Calculated properties

Compound, Space group, System, Method, Remark, Hole mass (harmonic mean over directions) [m_e], observed
Hf2ZrSiO8, #8, at p = 2.5 GPa, DFT-PBE, doubtful, 2.463, -
CdTe, -, -, GLLB-SC, -, 0.198, hole mass 0.72 mₑ (of the heavy hole)